First-principles data

Q: What does PBE+D3 give for the (010) surface of Li2GaAlO4 (C2/m) (4.3 Å film)?
A: The CBM depth below vacuum is 3.2 eV.

Q: What does rev-vdW-DF2 give for an isolated sheet of orthorhombic InCr₃O₄Cl₄ (Fmm2, #42) (2 layers) (remark: doubtful)?
A: The CBM depth below vacuum is 4.8 eV.

Task: estimate the DFT-PBE result for the (101̄0) surface plane of hexagonal NaBaP (P6̄2m, #189) (6.8 Å film).
Answer: CBM depth below vacuum 2.1 eV

Q: What does DFT-PBE give for the (1 0 0) surface plane of orthorhombic PbSiO₄ (Pmn2₁, #31) (7.5 Å film)?
A: The CBM depth below vacuum is 6.3 eV.

Task: estimate the DFT-PBEsol result for the (1 0 0) surface plane of orthorhombic SbGa₂P₂As (Imm2, #44) (3.9 Å film).
Answer: CBM depth below vacuum 4.9 eV

Task: estimate the r²SCAN+D3(BJ) result for a sheet of InGaSe2 (P63mc) (1 layer) (remark: doubtful).
Answer: CBM depth below vacuum 4.3 eV

Q: What does PW91 give for the (112̄0) surface plane of rhombohedral Zn₅S₄Se (R3m, #160) (5.8 Å film)?
A: The CBM depth below vacuum is 3.4 eV.

Q: What does DFT-PBE give for the (0001) surface plane of hexagonal Li₃Bi (P6₃/mmc, #194) (4.2 Å film)?
A: The CBM depth below vacuum is 2.0 eV.

Task: estimate the DFT (LDA) result for an isolated sheet of rhombohedral GeBiSbTe₄ (R3m, #160) (1 layer).
Answer: CBM depth below vacuum 4.5 eV

Q: What does DFT-PBEsol give for the (10-11) surface of TiO2 (P3121) (3.9 Å film)?
A: The CBM depth below vacuum is 4.8 eV.
Experimentally, TiO2 (rutile, P42/mnm) has an electron affinity of 4 eV (single crystal, vacuum-reduced n-type, derived using Au work function 4.9 eV, Au Schottky barrier height).

Task: estimate the DFT-PBEsol result for neutral Te on the Se site (site 1 of 3) in a sheet of InSb₃Se₃Te₃ (20-atom cell) (remark: doubtful).
Answer: CBM depth below vacuum 4.9 eV

Task: estimate the DFT (LDA) result for the (0001) surface plane of hexagonal diamond (C) (10.4 Å film, hydrogen-capped).
Answer: CBM depth below vacuum 1.0 eV

Q: What does DFT-PBEsol give for the (1 0 0) surface plane of orthorhombic Sr₂Ca₂SiGe (Pmn2₁, #31) (7.4 Å film)?
A: The CBM depth below vacuum is 3.0 eV.

Task: estimate the DFT-PBEsol result for the (0 0 1) surface plane of monoclinic GaAlO₃ (C2/m, #12) (16.7 Å film).
Answer: CBM depth below vacuum 4.8 eV

Task: estimate the PBE+D3(BJ) result for an isolated sheet of monoclinic In₄TeSe₂S (Pm, #6) (1 layer) (remark: doubtful).
Answer: CBM depth below vacuum 4.4 eV

Q: What does r²SCAN+rVV10 give for an isolated sheet of 1T-HfSe₂ (4 layers)?
A: The CBM depth below vacuum is 5.1 eV.

Task: estimate the DFT-PBEsol result for the (112̄0) surface plane of rhombohedral LiInO₂ (R3̄m, #166) (7.9 Å film).
Answer: CBM depth below vacuum 3.9 eV

Task: estimate the SCAN result for the (1 0 0) surface plane of orthorhombic GeSi₅ (Imm2, #44) (7.8 Å film, hydrogen-capped).
Answer: CBM depth below vacuum 3.5 eV

Task: estimate the DFT (r2SCAN) result for the (1 0 0) surface plane of orthorhombic SrZrO₃ (Pnma, #62) (8.7 Å film).
Answer: CBM depth below vacuum 2.0 eV

Q: What does DFT-PBEsol give for the (010) surface of wolframite InTaO4 (P2/c) (5.8 Å film)?
A: The CBM depth below vacuum is 4.3 eV.

Task: estimate the HSE06@PBE result for the (0 0 1) surface plane of tetragonal Na₄OBr₂ (I4/mmm, #139) (21.8 Å film) (remark: doubtful: the cell may not be fully relaxed).
Answer: CBM depth below vacuum 1.6 eV

Q: What does rVV10 give for a sheet of HfTiAs2Br2 (Pm) (2 layers) (remark: doubtful)?
A: The CBM depth below vacuum is 3.9 eV.

Q: What does LAK give for an isolated sheet of HfSnN₂Cl₂?
A: The CBM depth below vacuum is 5.2 eV.

Task: estimate the rev-vdW-DF2 result for an isolated sheet of alpha-GeSe (3 layers).
Answer: CBM depth below vacuum 3.8 eV
When GeSe (Pnma) is measured, the electron affinity is 4.27 eV (ionisation energy less the band gap).